Calculated properties

When Ni3In2Bi [P6/mmm] (+2.25% biaxial strain in the (0001) plane) is calculated with PBEsol, the mean atomic volume is 17.8 Å^3/atom.

When Ag4AuSnSb2 [P-4m2] is calculated with PET-MAD-S 1.6 (machine-learned potential), the mean atomic volume is 20.7 Å^3/atom.

Experiment gives unstrained Ti6O (P-31c) a volume of 15.49 Å³/atom (diffraction). We ran SevenNet-0 (machine-learned potential) on Ti6O [P-31c] (biaxially strained by +1% in the (0001) plane) and found that its mean atomic volume is 15.5 Å^3/atom.

We ran r2SCAN on NiGeO3 [R-3] (R-3 order with 25% unlike pairs) and found that its mean atomic volume is 9.6 Å^3/atom.